Computed values

- Zr2TiMoS8 in P-3m1: HSE06+D3(BJ) calculated bandgap energy 0.00 eV
- orthorhombic ZnAg2Pt6 in Fmmm, #69, +3.6% (001) biaxial strain, out-of-plane dimension fixed: HISS calculated bandgap energy 0.00 eV
- rhombohedral molybdenum disulfide, +4.5% shear deformation between [1-100] and [0001]: r2SCAN50 calculated bandgap energy 3.62 eV
- rhombohedral ZnCdSSe in R3m, #160, +3.38% shear deformation between [1-100] and [0001]: hybrid DFT (HSE06) calculated bandgap energy 1.79 eV; vs lab value: Cd0.5Zn0.5S0.5Se0.5 (wurtzite, P63mc): band gap 2.43 eV (film, 300 K, optical transmission)
- monoclinic SnZrSSe3 in Cm, #8: r2SCAN+rVV10 calculated bandgap energy 0.00 eV
- tetragonal Al5Ni4Ti in P4/mmm, #123: PBEsol+SOC calculated bandgap energy 0.00 eV
- SrMoO3 in I4/mcm: hybrid DFT (HSE06) calculated bandgap energy 0.00 eV
- trigonal Hg2Zn2SSe3 in P3m1, #156, constrained to the Cd2Hg2SSe3 lattice: DFT (r2SCAN) (remark: doubtful: so small a gap may close between the k-points) calculated bandgap energy 0.03 eV
- tetragonal Al2PtZn2IrMn2 in P-4m2, #115: hybrid DFT (HSE06) calculated bandgap energy 0.00 eV
- rhombohedral VTiN2 in R-3m, #166, +2.4% [11-20] uniaxial strain: r2SCAN+rVV10 calculated bandgap energy 0.00 eV
- trigonal MgFeSe in P-3m1, #164: r2SCAN+D3(BJ) calculated bandgap energy 0.00 eV
- Mg2BiSbO6 in R-3: B3PW91 calculated bandgap energy 4.41 eV
- Nb2O5 in Pmma, -2% biaxial strain in the (001) plane: vdW-DF-C09 calculated bandgap energy 1.28 eV; vs lab value: unstrained Nb2O5 (phase not stated): band gap 3.4 eV (approximate)
- orthorhombic CaCu2GeTe4 in Ama2, #40: DFT-PBEsol calculated bandgap energy 0.00 eV
- MgZnSe2 in R3m, +2.4% biaxial strain in the (10-10) plane, other dimensions held: GW (G0W0 from PBEsol) calculated bandgap energy 2.41 eV
- Zr2MnCu in Immm, -3% biaxial strain in the (001) plane: SG4 calculated bandgap energy 0.00 eV